Calculated properties

formula  symmetry  case  method  result  observed
Sn$_{3}$La$_{7}$N$_{2}$  Cmmm, orthorhombic  gap: HSE06  PBEsol, with independent particles  thickness for an optical density of 3 at 193 nm 61 nm; film's refractive index n at 193 nm 0.97; film's extinction coefficient k at 193 nm 1.84  -
ErLi$_{3}$I$_{6}$  C2, monoclinic  -  r²SCAN+rVV10  lowest optical vibration at Γ 46 cm⁻¹; highest vibration at Γ, with the longitudinal shift 260 cm⁻¹; mean frequency of the polar vibrations 121 cm⁻¹  -
In$_{4}$RhCa  Pmma, orthorhombic  -  r²SCAN  calculated band gap 0.0 eV  -
PdMnSeO$_{6}$  P$\bar{3}$1c, trigonal  -  r²SCAN+U  volume 11 Å³/atom  -
zinc-blende gallium phosphide  -  -  r²SCAN+rVV10  density 4.16 g/cm³; energy above competing phases -433 meV/atom; cohesive energy 3.80 eV/atom  density 4130 kg/m³, or 4.13 g/cm³ (cubic -43m), cohesive energy 165.8 kcal/mol
ZnHgSeS  R3m, rhombohedral  -  r²SCAN+rVV10  density 6.54 g/cm³; energy above competing phases 84 meV/atom; cohesive energy 2.58 eV/atom  -
baddeleyite-type niobium oxynitride  P2$_{1}$/c, monoclinic  (11$\bar{1}$)-oriented surface  r²SCAN+rVV10  ionization energy 6.6 eV  -
bismuth diselenide  C2/m, monoclinic  carriers: holes  HSE06 without spin-orbit coupling, averaged at 300 K, over all directions  mean hole mass in HSE06 without spin-orbit coupling 0.29 mₑ  -
cubic rubidium zinc fluoride  -  -  HSE06  calculated band gap 6.4 eV  -
barium disulfide  C2/c, monoclinic  -  HSEsol  calculated band gap 2.6 eV  BaS2 (C2/c): band gap 2.72 eV (nanostructure, diffuse reflectance)
wurtsalt ZrZnN$_{2}$  -  -  QSGW with the vertex  band gap by QSGW with the vertex 3.46 eV; least direct gap by QSGW with the vertex 4.14 eV  -
YTe$_{5}$  Cmcm, orthorhombic  -  r²SCAN, intrinsic part, bands filled at 300 K  spin Hall conductivity in r2SCAN with the spin along its own flow 114 ħ/e S/cm; spin Hall conductivity in r2SCAN 82 ħ/e S/cm  -
zircon (ZrSiO$_{4}$)  -  -  r²SCAN  energy of formation -3.4 eV/atom  formation enthalpy -2024 kJ/mol (298 K, NIST-JANAF thermochemical tables)
Al$_{6}$Fe$_{5}$  Immm, orthorhombic  -  Meep, on r²SCAN+rVV10  wire-grid extinction ratio at 365 nm 26.3 dB; wire-grid transmittance at 365 nm 65 %  -
phosphorus trioxide  P2$_{1}$/m, monoclinic  -  r²SCAN+rVV10  volume 15 Å³/atom  volume 16.60 Å³/atom (diffraction)
Cr$_{3}$Mo  Cmcm, orthorhombic  (112)-oriented surface, ISPIN = 1  LDA  work function 4.5 eV  -
GaY$_{3}$C  Pm$\bar{3}$m, cubic  -  r²SCAN  mean absorption of a small sphere in water from 400 to 700 nm 12.0 μm² per μm³  -
La2ZnO4  Cmce  (111) surface  r²SCAN  surface energy 0.9 J/m2  -
γ-magnesium orthogermanate  -  (310)-oriented surface  r²SCAN  surface energy 2.0 J/m2  -
Re$_{5}$MoTi$_{4}$  P4/mmm, tetragonal  (215)-oriented surface  r²SCAN  work function 4.1 eV  -
O3-ScNaO$_{2}$  -  -  r²SCAN  electronic permittivity 3.56; lowest optical vibration at Γ 172 cm⁻¹; highest vibration at Γ, with the longitudinal shift 659 cm⁻¹; mean frequency of the polar vibrations 305 cm⁻¹  -
monoclinic Ho₅CuS₄  No. 12  (31-2) face  r²SCAN  work function 2.8 eV  -
Al$_{3}$Mn  I4/mmm, tetragonal  (112)-oriented surface  r²SCAN  work function 4.2 eV  -
ZrAgKTe$_{3}$  P2$_{1}$/m, monoclinic  -  HSE06  calculated band gap 0.7 eV  -